Q: What does GGA-PBEsol give for RhCoMnHf (space group F-43m, #216) (uniaxial strain ∥ [001]: -0.5%)?
A: The volume is 14.4 Å³/atom.

Task: estimate the MACE-MPA-0 (machine-learned potential) result for Ta2TiYO8 (space group I-4, #82).
Answer: volume 11.4 Å³/atom

Q: What does HSE06+D3 give for HgBrI (space group Cmc21) (at 2 GPa)?
A: The volume is 32.9 Å³/atom.

Task: estimate the HSE06 result for Ti2S3 (space group R-3, #148).
Answer: volume 17.4 Å³/atom

Task: estimate the r²SCAN result for Sc2YLa3O6 (space group C2/m, #12).
Answer: volume 20.0 Å³/atom

Task: estimate the r²SCAN result for Zn3Hg2S5 (space group R3m, #160) (uniaxial strain ∥ [1-100]: -3%).
Answer: volume 21.8 Å³/atom

Q: What does r²SCAN give for Al2CoRu2Nb (space group Pmma, #51)?
A: The volume is 13.7 Å³/atom.

Task: estimate the SevenNet-l3i5 (machine-learned potential) result for Sn4Pt4PdNi3 (space group Cm, #8).
Answer: volume 16.8 Å³/atom

Q: What does PET-OMAD-S (machine-learned potential) give for Y4AlP5 (space group I4/m)?
A: The volume is 21.0 Å³/atom.

Task: estimate the GGA-PBEsol result for Ga2CaSr2P4 (space group P1, #1) (uniaxial strain ∥ [100]: +0.5%).
Answer: volume 23.5 Å³/atom

Q: What does SOGGA11-X give for OsLiCsO4 (space group I-4, #82)?
A: The volume is 21.2 Å³/atom.

Task: estimate the PET-OMAD-S+D3(BJ) (machine-learned potential) result for C16H4Cl4N4 (space group P-1, #2) (biaxial ε∥ = +1%, (010) plane) (remark: doubtful: it relaxed to a cell whose proportions differ from the given one's by over 8%).
Answer: volume 12.3 Å³/atom
As measured, unstrained C16H4Cl4N4 (P-1) has a volume of 12.89 Å³/atom (296 K, diffraction).

Task: estimate the GGA-PBEsol result for Sr2CrNbO6 (space group Fm-3m) (spins alternating (001) planes).
Answer: volume 12.0 Å³/atom

Q: What does r²SCAN give for HfV2WO10 (space group P4) (at 10 GPa)?
A: The volume is 11.5 Å³/atom.

Q: What does SevenNet-0 (machine-learned potential) give for VAu3 (space group P63/mmc)?
A: The volume is 17.3 Å³/atom.

Task: estimate the GFN1-xTB (tight binding) result for hexagonal-diamond Ge (space group P63/mmc) (+4.5% biaxial strain in the (11-20) plane).
Answer: volume 25.9 Å³/atom
Measurements on unstrained Ge (Fd-3m) find a volume of 22.63 Å³/atom (298 K, diffraction).